DFT results

According to DFT (PBE), trigonal Hg6S5Se in P3m1 has a volumetric mass density of 7.211 g/cm³, a mean nearest-neighbour (NN) spacing of 2.608 Å, an a of 4.276 Å, a unit-cell parameter c of 20.98 Å and an average of the 4 shortest interatomic distances from the Hg site of 2.621 Å.

At the DFT (PBEsol) level, orthorhombic ordered Mg0.25Cd0.75O in Pmm2 (under 10 GPa) shows a volumetric mass density of 7.608 g/cm³, a mean nearest-neighbour (NN) spacing of 2.186 Å and an average of the 4 shortest interatomic distances from the Cd site of 2.261 Å.

At the DFT (PBE) level, cubic MgYAuPb in F-43m shows a volumetric mass density of 9.059 g/cm³, a mean nearest-neighbour (NN) spacing of 3.135 Å, an a of 7.239 Å and an average of the 8 shortest interatomic distances from the Pb site of 3.135 Å.

According to DFT (PBE), Ta3VB4 in Pm has a volumetric mass density of 12.18 g/cm³, a mean nearest-neighbour (NN) spacing of 2.109 Å, an a of 4.601 Å, a b-axis lattice constant of 3.124 Å, a unit-cell parameter c of 6.041 Å and a conventional unit-cell parameter β of 90.60 deg.

At the PBE+D3(BJ) level, 1T-TiSe2 shows a volumetric mass density of 5.558 g/cm³, a mean nearest-neighbour (NN) spacing of 2.541 Å, an a of 3.482 Å, a unit-cell parameter c of 5.856 Å and an average of the 6 shortest interatomic distances from the Ti site of 2.541 Å. When it is measured, the density is 5.26 g/cm³ (hexagonal) and a = 3.535, c = 6.004 Å (octahedral).

According to DFT (PBEsol), AuPAsI in Pmm2 has a volumetric mass density of 7.759 g/cm³, a mean nearest-neighbour (NN) spacing of 2.556 Å, an a of 3.859 Å, a b-axis lattice constant of 3.901 Å and an average of the 8 shortest interatomic distances from the Au site of 3.100 Å.

At the DFT (PBE) level, tetragonal Bi2CdS4 in I-42d shows a volumetric mass density of 5.772 g/cm³, a mean nearest-neighbour (NN) spacing of 2.633 Å, an a of 9.575 Å, a unit-cell parameter c of 8.266 Å and an average of the 6 shortest interatomic distances from the Bi site of 2.859 Å.

At the DFT (PBE) level, trigonal LaTiAl2O6 in P-3m1 shows a volumetric mass density of 4.715 g/cm³, a mean nearest-neighbour (NN) spacing of 1.940 Å, an a of 3.449 Å, a unit-cell parameter c of 11.51 Å and an average of the 6 shortest interatomic distances from the Ti site of 2.166 Å.

According to DFT (PBEsol), trigonal Ga5AlSb6 in P3m1 has a volumetric mass density of 5.337 g/cm³, a mean nearest-neighbour (NN) spacing of 2.648 Å, an a of 4.315 Å, a unit-cell parameter c of 21.34 Å and an average of the 4 shortest interatomic distances from the Sb site of 2.651 Å.

According to r2SCAN meta-GGA, monoclinic WTa3Si2Ge2 in Pm has a volumetric mass density of 11.98 g/cm³, a mean nearest-neighbour (NN) spacing of 2.591 Å, an a of 5.541 Å, a b-axis lattice constant of 3.004 Å, a unit-cell parameter c of 7.727 Å and a conventional unit-cell parameter β of 90.15 deg.

At the DFT (PBEsol) level, rutile-type CrO2 (remark: not the ground state) shows a volumetric mass density of 5.005 g/cm³, a mean nearest-neighbour (NN) spacing of 1.880 Å, an a of 4.416 Å, a unit-cell parameter c of 2.858 Å and an average of the 6 shortest interatomic distances from the Cr site of 1.887 Å. Experiment gives it a density of 4.89 g/cm³ (rutile, X-ray density) and a = 4.421, c = 2.916 Å (rutile).

According to r2SCAN meta-GGA, Ga2ScInN4 in P2/m has a volumetric mass density of 6.863 g/cm³, a mean nearest-neighbour (NN) spacing of 2.161 Å, an a of 5.380 Å, a b-axis lattice constant of 3.137 Å, a unit-cell parameter c of 5.396 Å and a conventional unit-cell parameter β of 109.3 deg.

According to DFT (PBEsol), fcc Co has a volumetric mass density of 9.451 g/cm³, a mean nearest-neighbour (NN) spacing of 2.447 Å, an a of 3.460 Å and an average of the 12 shortest interatomic distances from the Co site of 2.447 Å. As measured, it has a density of 8.8 g/cm³ (fcc, 298 K) and a = 3.54 Å (fcc, 300 K).

According to DFT (PBE), wurtzite CdTe in P63mc has a volumetric mass density of 5.494 g/cm³, a mean nearest-neighbour (NN) spacing of 2.865 Å, an a of 4.675 Å, a unit-cell parameter c of 7.665 Å and an average of the 4 shortest interatomic distances from the Te site of 2.867 Å. In experiments on it, the density is 5.9 g/cm³ (wurtzite, 300 K) and a = 4.57, c = 7.47 Å.

According to DFT (PBEsol), tetragonal SrPbO2 in P4/mmm has a volumetric mass density of 7.926 g/cm³, a mean nearest-neighbour (NN) spacing of 2.567 Å, an a of 3.652 Å, a unit-cell parameter c of 5.133 Å and an average of the 6 shortest interatomic distances from the Pb site of 2.577 Å.

At the DFT (PBE) level, Ba3Cd3SiGe2 in R32 shows a volumetric mass density of 5.467 g/cm³, a mean nearest-neighbour (NN) spacing of 2.996 Å, an a of 8.077 Å, a unit-cell parameter c of 14.88 Å and an average of the 3 shortest interatomic distances from the Cd site of 2.693 Å.